We ran r²SCAN on Na2HPO4 in P21 (-1% uniaxial strain along [010]) and found that its V/N is 11 Å³ per atom.

When tetragonal ScCuCr<sub>2</sub>S<sub>4</sub> in P4/mmm is calculated with PET-OMat-S (machine-learned potential), the E<sub>f</sub> is -0.6 eV atom⁻¹.

We ran GGA-PBE on orthorhombic ordered GaP<sub>0.25</sub>As<sub>0.75</sub> in Amm2 and found that its energy difference ΔE with respect to the Pmm2 ordered configuration is 2.111 meV per atom.

We ran GGA-PBE on SnGe4S2Se3 in R3m (-1% biaxial strain in the (10-10) plane) and found that its strain-induced change in total energy is 0.883 meV per atom and its average in-plane stress (tensile positive) is -0.561 GPa.

We ran PBE0@PBE on CaPbF4 in R-3m and found that its calculated minimum vertical band gap is 7.051 eV.

We ran GGA-PBE on PbSi3Ge4 in Amm2 (+2.25% shear strain between [001] and [010]) and found that its strain-induced change in total energy is 1.515 meV per atom and its shearing stress is 0.896 GPa.

We ran LDA on tetragonal HgIn<sub>2</sub>S<sub>4</sub> in P-42m (remark: doubtful: it includes the strain energy of another functional's geometry) and found that its E<sub>f</sub> is -0.6 eV atom⁻¹.

When tetragonal CoNi<sub>6</sub>O<sub>8</sub> in I4/mmm is calculated with PBE+U, the magnetic moment per atom is 0.0 μ_B/atom.

When Cu2NiS3 in P-6m2 is calculated with r²SCAN, the calculated electronic band gap is 0.0 eV.

We ran rVV10 on Pb2SSe in P4/nmm (at 1.5 GPa) and found that its lattice parameter along the a axis is 4.300 Å, its lattice parameter c is 12.18 Å, its calculated density is 7.747 g cm⁻³, its average nearest-neighbor distance is 2.996 Å and its closest interatomic contact involving lead is 2.970 Å.

We ran PBE+D3(BJ) on ReMoS2Te2 in P3m1 and found that its lattice parameter along the a axis is 3.277 Å, its lattice parameter c is 12.83 Å, its calculated density is 8.369 g cm⁻³, its average nearest-neighbor distance is 2.503 Å, its shortest Mo–neighbor distance in the first coordination shell is 2.408 Å and its distance from Mo to its farthest first-shell neighbor is 2.706 Å.

We ran GGA-PBEsol on monoclinic Y<sub>2</sub>GeO<sub>5</sub> in C2/c (+1.2% biaxial strain in the (100) plane) and found that its strain-induced change in total energy is 1.250 meV per atom and its average in-plane stress (tensile positive) is 1.455 GPa.

We ran GGA-PBEsol on HfNbTi2Si4 in Pmmm and found that its average DOS within approximately ±0.2 eV of the Fermi level is 0.557 states/eV per atom.

We ran rVV10 on trigonal TiMoS<sub>2</sub>Se<sub>2</sub> in P3m1 (+4.5% biaxial strain in the (0001) plane, other dimensions held) and found that its strain-induced change in total energy is 47.71 meV per atom and its average in-plane stress (tensile positive) is 7.538 GPa.

We ran GGA-PBEsol on hexagonal GaP in P6<sub>3</sub>mc (on the lattice of GaAs) (remark: without LO-TO splitting) and found that its top zone-centre optical mode is 312 cm⁻¹. Experiment gives unstrained GaP (zinc blende, F-43m) a highest zone-centre phonon of 367 cm⁻¹ (Raman spectroscopy).

We ran GGA-PBE on a two-dimensional (2D) nanosheet of NbWS<sub>4</sub> (remark: without LO-TO splitting) and found that its top zone-centre optical mode is 390 cm⁻¹.

When monoclinic ScGa<sub>3</sub>Al<sub>2</sub>N<sub>6</sub> in Cm is calculated with GGA-PBE, the calculated density is 4.584 g cm⁻³, the average nearest-neighbor distance is 1.939 Å, the lattice parameter along the a axis is 11.80 Å, the length of lattice vector b is 3.235 Å, the lattice parameter c is 7.681 Å and the conventional unit cell angle β is 104.3 °.

When monoclinic CdZnW<sub>2</sub>O<sub>8</sub> in P2 (+3% biaxial strain in the (100) plane, other dimensions held) is calculated with GGA-PBEsol, the average in-plane stress (tensile positive) is 7.774 GPa.

When rhombohedral Cr<sub>2</sub>CO in R-3m is calculated with PET-OMat-S (machine-learned potential) (remark: not the ground state), the bulk modulus is 143 GPa.

When orthorhombic EuRe<sub>6</sub>Fe<sub>6</sub> in Immm is calculated with PBE+U, the calculated E<sub>g</sub> sampled on the k-grid (possibly larger than the full-zone gap, set to 0 when less than 0.1 eV) is 0.00 eV.

When t-ZrO<sub>2</sub> (+3% biaxial strain in the (001) plane) is calculated with AM05, the calculated minimum vertical band gap is 3.498 eV. As measured, ZrO2 (tetragonal, P42/nmc) has a smallest direct gap of 5.87 eV (film, nanostructure, 5 nm layers in Al2O3 nanolaminate, Al2O3 absorption subtracted, optical transmission and reflection).

We ran r2SCAN+D3(BJ) on trigonal Al<sub>4</sub>N<sub>3</sub>As in P3m1 (remark: doubtful: the cells may differ in a second way, such as a distortion that only some of them made, so their differences needn't come from the stated change) and found that its average DOS within approximately ±0.4 eV of the Fermi level is 0.143 states/eV per atom.

We ran GGA-PBE on trigonal AuCrTe<sub>2</sub> in P-3m1 (+2% biaxial strain in the (11-20) plane) and found that its V/N is 24 Å³ per atom.

When monoclinic Ag<sub>3</sub>VO<sub>4</sub> (+3% biaxial strain in the (001) plane, other dimensions held) is calculated with r²SCAN, the average nearest-neighbor distance is 1.910 Å, the shortest O–neighbor distance in the first coordination shell is 1.717 Å and the distance from O to its farthest first-shell neighbor is 1.757 Å.

When trigonal ordered WS<sub>1.75</sub>Se<sub>0.25</sub> in P3m1 (+1% biaxial strain in the (0001) plane, other dimensions held) is calculated with HSE06@PBE, the calculated electronic band gap is 1.2 eV.

We ran MACE-MPA-0 (machine-learned potential) on orthorhombic TaTi<sub>2</sub>Si<sub>6</sub> in C222 and found that its V/N is 14 Å³ per atom.

When monoclinic ordered AlAs<sub>0.625</sub>Sb<sub>0.375</sub> in Cm is calculated with PET-OMat-S (machine-learned potential), the G<sub>Hill</sub> is 34.13 GPa and the VRH-averaged elastic modulus E is 85.75 GPa.

When TiSnS4 in P-3m1 (+0.8% biaxial strain in the (0001) plane) is calculated with LDA (remark: without LO-TO splitting), the top zone-centre optical mode is 371 cm⁻¹.

When rock-salt InN in Fm-3m is calculated with PET-OMAD-S (machine-learned potential), the V/N is 13 Å³ per atom. Experiment gives InN (P63mc) a volume of 15.39 Å³/atom (diffraction).

We ran GGA-PBEsol on tetragonal YMnGa in P4/nmm and found that its bulk modulus is 86 GPa.

We ran GGA-PBEsol on trigonal W<sub>2</sub>MoCrN<sub>4</sub> in P-3m1 (-0.75% uniaxial strain along [11-20]) (remark: doubtful) and found that its avg. transverse strain ε<sub>T</sub> is 0.174 %.

We ran PBE+D3(BJ) on a sheet of CdHgBr4 and found that its ionization energy is 7.1 eV.